First-principles data

We ran DFT-r2SCAN on ZrTa3C4 (C2/m) (under biaxial strain of +0.5% in the (001) plane) and found that its longest C bond length in the first coordination shell is 2.318 Å and its lattice strain perpendicular to the (001) planes is -0.245 %.
We ran rigid-ion Morse (force field) on Fe3AlO6 (R3) and found that its bulk modulus B is 241 GPa.
We ran DFT-PBE on Cd5Mg3Te8 (Cm) and found that its average volume per atom is 35.6 Å^3/atom.
We ran DFT-r2SCAN on TaMnFe (Amm2) (remark: doubtful: it includes the strain energy of another functional's geometry) and found that its ΔHf is 0.02 eV/atom.
We ran r²SCAN+D3(BJ) on bismuth pentafluoride (I4/m) and found that its minimum optical phonon frequency ω_min at the Γ point (imaginary modes negative) is 117.2 cm⁻¹, its direction-averaged optical dielectric constant is 2.549, its zero-frequency electronic refractive index (directional average) is 1.597 and its ne − no is 0.019.
When Hf4AuCuAl6 (C2/m) (under biaxial strain of +0.5% in the (001) plane) is calculated with DFT-PBEsol, the a-axis length is 8.930 Å, the lattice parameter b is 5.280 Å, the lattice parameter c is 9.077 Å, the volumetric mass density is 9.399 g/cm3, the mean distance to the closest neighbouring atom is 2.708 Å and the d_min(Al–first shell) is 2.507 Å.
We ran optB86b-vdW on β-germanium(IV) nitride (remark: doubtful: it includes the strain energy of another functional's geometry) and found that its ΔHf is -0.18 eV/atom. In experiments on Ge3N4 (phase not stated), the formation enthalpy is -15.1 kcal/mol (298 K).
We ran DFT-PBEsol on sphalerite (zinc(II) sulfide) and found that its a-axis length is 5.355 Å, its volumetric mass density is 4.215 g/cm3 and its mean distance to the closest neighbouring atom is 2.319 Å. Measurements on it find a = 5.43 Å (zinc blende) and a density of 4.08 g/cm³ (zincblende, theoretical (fully dense)).
We ran DFT-PBE on MgSnO2 (P-6m2) and found that its ΔHf is -1.53 eV/atom.
When MoSeTe (P-6m2) is calculated with rVV10, the bulk modulus B is 45 GPa.
We ran rev-vdW-DF2 on Ge2BiGaS5 (P3m1) (at p = 3 GPa) and found that its a-axis length is 3.752 Å, its lattice parameter c is 14.79 Å, its volumetric mass density is 5.379 g/cm3, its mean distance to the closest neighbouring atom is 2.596 Å, its d_min(S–first shell) is 2.416 Å and its longest S bond length in the first coordination shell is 2.951 Å.
When ZnAl6SnN8 (Pm) (under uniaxial strain of -4.5% in the [010] direction) is calculated with SevenNet-l3i5 (machine-learned potential), the E_strained − E_unstrained is 19.69 meV atom⁻¹ and the uniaxial tensile stress (negative in compression) is -12.65 GPa.
When tantalum dioxyfluoride (P4/mmm) (under uniaxial strain of -0.75% in the [110] direction) is calculated with HSE06@PBE, the theoretical electronic band gap is 3.41 eV. In experiments on unstrained TaO2F (Pm-3m), the optical gap is 4.1 eV (powder, diffuse reflectance).
We ran LDA (VWN) on HfPd2Te4Se2 (P3m1) and found that its density of electronic states g(E) within roughly 0.2 eV on either side of the Fermi level is 0.481 states/eV per atom.
When nickel gallium sulfide (C2/m) is calculated with rev-vdW-DF2, the a-axis length is 6.272 Å, the lattice parameter b is 3.613 Å, the lattice parameter c is 12.01 Å, the volumetric mass density is 3.982 g/cm3, the mean distance to the closest neighbouring atom is 2.285 Å and the conventional unit-cell parameter β is 90.22 deg.
We ran DFT (LDA) on In2PBr (R3m) and found that its elastic tensor component C13 is 13.17 GPa, its elastic tensor component C33 is 32.58 GPa, its elastic tensor component C44 is 4.91 GPa and its ν_VRH is 0.330.
When Au2CuIn3 (P-3m1) is calculated with DFT-PBE, the volumetric mass density is 10.16 g/cm3, the mean distance to the closest neighbouring atom is 2.743 Å, the a-axis length is 4.288 Å and the average of the 6 shortest interatomic distances from the In site is 2.832 Å.
When CSi2 (P-3m1) (under uniaxial strain of -0.75% in the [11-20] direction) is calculated with DFT-PBEsol, the a-axis length is 3.190 Å, the lattice parameter c is 8.661 Å, the volumetric mass density is 2.978 g/cm3, the mean distance to the closest neighbouring atom is 1.905 Å, the d_min(C–first shell) is 1.892 Å and the longest C bond length in the first coordination shell is 1.937 Å.
When CoZn (P6/mmm) (spin polarization neglected) is calculated with WC, the theoretical electronic band gap is 0.00 eV.
We ran PET-MAD-S 1.6 (machine-learned potential) on SiGe2C (P-4m2) (under uniaxial strain of +0.5% in the [100] direction) (remark: without LO-TO splitting) and found that its ω_max(Γ) is 584 cm⁻¹.
When SnZn2CdO4 (Pm) is calculated with DFT-PBE, the theoretical electronic band gap is 0.57 eV.
We ran DFT-PBEsol on ceria (cerium(IV) oxide) (under biaxial strain of -0.5% in the (001) plane) and found that its average volume per atom is 13.0 Å^3/atom. Measurements on unstrained CeO2 (Fm-3m) find a volume of 13.20 Å³/atom (diffraction).
When Cd3ZnTe2Se2 (Pm) (under biaxial strain of -2.25% in the (001) plane) is calculated with DFT-HSE06, the theoretical electronic band gap is 1.34 eV.
When CdSn2SSe2 (P3m1) is calculated with DFT-PBEsol, the average volume per atom is 24.1 Å^3/atom.
When CsRbPb2I6 (P4/mmm) is calculated with DFT-PBEsol, the ΔHf is -1.12 eV/atom.
When tetrataenite (FeNi) (under biaxial strain of -2% in the (001) plane) is calculated with PW91, the density of electronic states g(E) within roughly 0.2 eV on either side of the Fermi level is 0.633 states/eV per atom, the average electron speed at the Fermi level is 4.619 10⁵ m/s, the spin polarization around the Fermi energy is -19.25 % and the maximum spin magnetic moment on a single atom is 2.466 Bohr magnetons. Experimentally, unstrained Fe0.5Ni0.5 (alloy, Fm-3m) has an ordered moment of 2.54 μB (single crystal, for Fe, 300 K, disordered, neutron scattering).
We ran DFT-r2SCAN on Tl4V2O7 (P-3m1) (+2% uniaxial strain along [1-100]) (remark: doubtful) and found that its electron band mass is 1.40 mₑ.
When scheelite strontium tungstate (at p = 5 GPa) is calculated with rev-vdW-DF2, the average volume per atom is 14.0 Å^3/atom.
We ran PW91 on Mg2GeZn2O5 (R3m) (at the lattice parameters of Mg2CdZn2O5) and found that its theoretical electronic band gap is 0.63 eV.
We ran DFT-PBEsol on hexagonal close-packed lutetium and found that its density of electronic states g(E) within roughly 0.2 eV on either side of the Fermi level is 1.633 states/eV per atom and its average electron speed at the Fermi level is 3.056 10⁵ m/s.
We ran DFT-PBEsol on RuNiGe2 (P2_1) and found that its d_min(Ru–first shell) is 2.432 Å and its longest Ru bond length in the first coordination shell is 2.997 Å.
We ran PBE+D3(BJ) on Ga2InP2As (Imm2) (under uniaxial strain of -0.8% in the [100] direction) and found that its theoretical electronic band gap is 0.68 eV.